{"formula": "ScCoAg4O4", "sg": "P2/m", "xc": "r2SCAN", "volume [Å³ per atom]": 13}
{"formula": "chalcopyrite ZnGeSb2", "xc": "r²SCAN+rVV10", "volume [Å³ per atom]": 28}
{"formula": "CsZn2Cl5", "sg": "P31m", "xc": "r²SCAN+rVV10", "volume [Å³ per atom]": 27}
{"formula": "CaZnSe4C4N4", "sg": "P-1", "xc": "r2SCAN", "volume [Å³ per atom]": 21}
{"formula": "antiperovskite La3AlN", "sg": "Pm-3m", "xc": "r²SCAN+rVV10", "volume [Å³ per atom]": 26}
{"formula": "CaTe3", "sg": "P4/mmm", "xc": "PBEsol", "volume [Å³ per atom]": 32}
{"formula": "VSnCsO4", "sg": "P3m1", "xc": "r2SCAN", "volume [Å³ per atom]": 23}
{"formula": "KNa2B3F12", "sg": "C222", "xc": "r²SCAN+rVV10", "volume [Å³ per atom]": 15}
{"formula": "λ-lanthanum borate", "measured": "volume = 12.39 Å³/atom (296 K, diffraction)", "xc": "r2SCAN", "volume [Å³ per atom]": 12}
{"formula": "MoH2 (molybdenum dihydride)", "sg": "P63mc", "xc": "r2SCAN", "volume [Å³ per atom]": 7}
{"formula": "ThSe", "sg": "P4/nmm", "measured": "ThSe (Fm-3m): volume = 25.35 Å³/atom (diffraction)", "xc": "r²SCAN+rVV10", "volume [Å³ per atom]": 26}
{"formula": "AgBa2Sb", "sg": "Fm-3m", "xc": "r²SCAN+rVV10", "volume [Å³ per atom]": 35}
{"formula": "Bi4AgPd", "sg": "P4/mmm", "xc": "PBE", "volume [Å³ per atom]": 26}
{"formula": "AlCoSi", "sg": "P4/nmm", "xc": "r2SCAN", "volume [Å³ per atom]": 14}
{"formula": "ZrAgTlTe3", "sg": "Cmc21", "xc": "r2SCAN", "volume [Å³ per atom]": 30}
{"formula": "Ga2Zn", "sg": "P4/mmm", "xc": "r2SCAN", "volume [Å³ per atom]": 17}
{"formula": "Mo2WSe2S4", "sg": "P3m1", "xc": "r²SCAN+D4", "volume [Å³ per atom]": 19}
{"formula": "Nb2Ir2SnSb", "sg": "P-4m2", "xc": "r2SCAN", "volume [Å³ per atom]": 20}
{"formula": "Ca3PbSe", "sg": "Pm-3m", "xc": "r²SCAN+rVV10", "volume [Å³ per atom]": 32}
{"formula": "Ba2OI2", "sg": "Ibam", "xc": "r2SCAN", "volume [Å³ per atom]": 37}
{"formula": "AlVO4 (aluminum vanadate)", "sg": "P42/mmc", "xc": "r2SCAN", "volume [Å³ per atom]": 11}
{"formula": "CuAsP", "sg": "P21/c", "xc": "r2SCAN", "volume [Å³ per atom]": 18}
{"formula": "K2Si2O5 (potassium disilicate)", "sg": "Fdd2", "measured": "K2Si2O5 (Cc): volume = 15.15 Å³/atom (150 K, diffraction)", "xc": "r²SCAN+rVV10", "volume [Å³ per atom]": 16}
{"formula": "Hg2CdSe2I2", "sg": "P-4m2", "xc": "r²SCAN+rVV10", "volume [Å³ per atom]": 34}